Compound  Symmetry  System  Functional  Remark  Volume per atom [Å³/atom]  expt.
CrMo2NbN2  P4mm, no. 99  biaxial ε_∥ = +1%, (001) plane  r2SCAN meta-GGA  doubtful  12.2  -
B19 PtTi  -  biaxial ε_∥ = +2%, (100) plane  PET-MAD-S 1.6 (machine-learned potential)  -  15.8  unstrained PtTi (Pm-3m): volume = 16.26 Å³/atom (diffraction)
Co2ReSi  Fm-3m, no. 225  -  SevenNet-0 (machine-learned potential)  -  11.7  -
Zn8Se3Te5  P3m1, no. 156  -  DFT (PBEsol)  -  25.7  -